Li2SrCrN3 (Pbca): calculated and measured properties

### Volume
| source | value | notes |
|---|---|---|
| experiment | 12.65 Å³/atom | diffraction |
| r²SCAN | 12.45 Å³/atom | calculated |